Calculated properties

crystal; symmetry; system; lab value; functional; remark; calculated smallest direct gap [eV]
AlB3N4; P-4m2; -; -; DFT (r2SCAN); -; 4.033
Ba₂SrO₃; Cmcm; at 3 GPa; -; hybrid DFT (HSE06); -; 4.066
MgCdZnS₃; R3m; -; -; hybrid DFT (HSE06); -; 2.864
delafossite CuAlO2; R-3m; +1% biaxial strain in the (10-10) plane; -; r2SCAN-L; -; 2.704
Li2SiS3; Cmc21; -; -; GW (G0W0 from HSE06); -; 5.434
CaSO₄; I4₁/amd; -; -; HSEsol; -; 7.943
tetragonal scheelite BiVO₄; I4₁/a; +1.5% biaxial strain in the (110) plane; -; optB88-vdW; -; 2.289
AgAuS₂; C2/m; +2% uniaxial strain along [100]; -; HSE06+D3(BJ); doubtful; 1.746
CdGaAsS; R3m; +2% biaxial strain in the (0001) plane; -; DFT (PBEsol); -; 0.402
LuCoH₆; R3̄m; +2.25% biaxial strain in the (0001) plane, other dimensions held; -; DFT (r2SCAN); -; 2.410
KTaO₃; Pm3̄m; +1.2% shear strain between [110] and [001]; unstrained KTaO3 (Pm-3m): smallest direct gap = 4.35 eV (single crystal, spectroscopic ellipsometry); hybrid DFT (HSE06); -; 4.127
MoN₂; Fd3̄m; -; -; mBEEF; -; 0.352
LiCuInAlTe₄; I4̄; +3% uniaxial strain along [110]; -; LDA (VWN); -; 0.981
CaMgSi; F-43m; -; CaMgSi (Pnma): band gap = 0.26 eV (photoemission); hybrid DFT (HSE06); -; 1.720
PbMgZn₂Se₂Te₂; Cm; -; -; DFT (r2SCAN); -; 1.884
BaSrAgBi; F4̄3m; at 6 GPa; -; LC-ωPBE+SOC; -; 3.786
ZnMoO4; P21/c; -0.5% biaxial strain in the (001) plane; unstrained ZnMoO4 (wolframite, P2/c): band gap = 3.22 eV; hybrid DFT (HSE06); -; 5.788
Ca₃Ag₂Zn₂P₄; P3̄m1; -; -; HISS; doubtful; 0.367
AuIn3As2Te2; P-4m2; at 8 GPa; -; HISS; -; 0.696
Cu₂GeSSe₂; Cmc2₁; -; -; hybrid DFT (HSE06); -; 1.118
Sr₄Zr₃PbO₁₂; Im3̄m; -; -; GW (G0W0 from HSE06); -; 4.804
Ba₃GeSn₂O₉; P3̄m1; -; -; HSE03; -; 2.083
Li₂TlI₃; P4̄m2; at 2 GPa; -; SCAN; -; 3.535
Ba₂BiNbO₆; R3̄; +2% biaxial strain in the (0001) plane, other dimensions held; Ba2BiNbO6 (double perovskite, R-3): smallest direct gap = 3.24 eV (film, UV-vis transmission and reflection); hybrid DFT (HSE06); -; 3.273
ThSe₂Cl₂; C2/m; +1.5% biaxial strain in the (001) plane; -; optB86b-vdW; -; 1.097
CdHg₃ZnS₅; R3m; at 1 GPa; -; r2SCAN50; -; 3.372
AlGa₂P₂Sb; Cm; -; -; DFT (PBEsol); -; 0.812
SnHfO₃; P2₁/m; on the lattice of PbHfO3; -; hybrid DFT (HSE06); -; 3.145
Sr₃In₂O₅Se; P4/mmm; on the lattice of Ba3In2O5Se; -; mTASK; -; 1.348
K₂Li₂TiSe₄; C222; +2.25% shear strain between [100] and [001]; -; hybrid DFT (HSE06); -; 2.704
SnZnS2; R3m; -; -; r2SCAN0; -; 2.551
GaAl₂N₃; P3m1; +2% biaxial strain in the (0001) plane, other dimensions held; GaAl2N3 (alloy, P63mc): band gap = 4.87 eV (film, optical transmittance and reflectance); DFT (PBEsol); -; 2.708